Simulation summary

At the r2SCAN+rVV10 level, Ag₃AuS₂ (space group R3̄m, No. 166) (spin-unpolarized) shows a computed direct band gap of 1.74 eV.
According to r2SCAN, ScMnGe₂ (space group Pbam, No. 55) has an E_form of -0.55 eV per atom.
According to r2SCAN, Mn₅B₃ (105) (space group I4/mcm, No. 140) has a surface energy per unit area of 2.55 J/m^2.
At the r2SCAN level, Ti₄N (110) (space group Cmmm, No. 65) shows a surface energy per unit area of 2.19 J/m^2.
At the r2SCAN level, Ti₆Ga₂C (space group P3̄m1, No. 164) (plane: (0 0 1), along: 1 0 0) shows a peak shear stress of the perfect crystal on (001) along the a axis of 4.24 GPa and a shear strain γ at the maximum of the stress–strain curve of 10 %.
At the r2SCAN level, FeCo₅Ga₆ (space group Immm, No. 71) shows an E_form of -0.14 eV per atom.
As measured, Sc2VO5 (I-4) has a volume of 11.08 Å³/atom (296 K, diffraction). At the HSE06 level, Sc₂VO₅ (space group P1, No. 1) shows a cell volume per atom of 11.0 A^3/atom.
According to r2SCAN, BaCeAu₄Ge₄ (space group P4/mmm, No. 123) (remark: the magnetic order is undecided) has a total magnetic moment per atom of 0.00 μ_B/atom.